PBEsol gives a 2D slab of MoSSe (two monolayers in the same orientation, selenium above sulfur) (remark: doubtful) an E_vac − E_CBM of 5.10 eV.
PET-OMat-S (machine-learned potential) gives monoclinic CoNiAgCuSn4 [#6] (2:2 superlattice) a bulk modulus B of 85 GPa.
MACE-MPA-0 (machine-learned potential) gives orthorhombic PdFeCoNi [#47] a formation enthalpy of -0.01 eV/atom.
PBE gives tetragonal CoCuAl2 [#123] a total magnetic moment per atom of 0.11 μ_B/atom.
r2SCAN+SOC gives hexagonal LaZn2 [#191] (remark: doubtful: it includes the strain energy of another functional's geometry) a formation enthalpy of -0.37 eV/atom. Experiment gives LaZn2 (Imma) a formation enthalpy of -101 kJ/mol (give or take 0.061, at 298 K, by solution calorimetry in tin).
RPBE+D3(BJ) predicts that cubic AlSb [#216] has a harmonic mean of the directional hole effective masses of 0.169 m_0. When it is measured, the hole mass is 0.4 m_e (zincblende, 300 K).
PBE+D3(BJ) gives ZrSnSSe3 [P3m1] (1 + 1 superlattice) a calculated density of 5.425 g/cc, an average nearest-neighbor distance of 2.661 angstrom, a unit-cell edge length a of 3.759 angstrom, a lattice parameter c of 11.98 angstrom, an average bond length from Sn to its 6 closest atoms of 2.707 angstrom and an average bond length from Zr to its 6 closest atoms of 2.638 angstrom.
SevenNet-0+D3(BJ) (machine-learned potential) predicts that cristobalite-type BPO4 [I-4] has a formation enthalpy of -2.36 eV/atom.
PBE+D3(BJ) predicts that monoclinic NbMoSe4 [#8] (remark: doubtful) has a near-Fermi-level density of states (DOS, window half-width ≈ 0.4 eV) of 0.478 states/eV per atom.
AM05 predicts that hexagonal TaNbC2 [#187] has a near-Fermi-level density of states (DOS, window half-width ≈ 0.4 eV) of 0.756 states/eV per atom.
AM05 predicts that monoclinic Ag2CuAuPd2Sn2 [#6] (1:1 superlattice) (remark: doubtful: it relaxed to a cell whose proportions differ from the given one's by over 8%) has a near-Fermi-level density of states (DOS, window half-width ≈ 0.4 eV) of 0.363 states/eV per atom.
PBE gives tetragonal Fe2CuNi [#123] a near-Fermi-level density of states (DOS, window half-width ≈ 0.4 eV) of 0.823 states/eV per atom, a spin polarization around the Fermi energy of -52.43 % and a largest atomic spin magnetic moment of 2.645 μ_B.
PBEsol gives trigonal GaAlAs2 [#156] an average volume per atom of 22.8 A^3/atom.
PBEsol gives trigonal In2AlAs3 [#156] an average nearest-neighbor distance of 2.540 angstrom, a unit-cell edge length a of 4.204 angstrom, a lattice parameter c of 10.30 angstrom and an average bond length from In to its 4 closest atoms of 2.608 angstrom.
HSE06 predicts that a 2D slab of LaLuGeI2 (remark: doubtful) has an E_vac − E_VBM of 4.83 eV.
PBEsol predicts that K2PtSeS [Pmmm] (1 + 1 superlattice) has an electron effective mass of 0.56 m_0.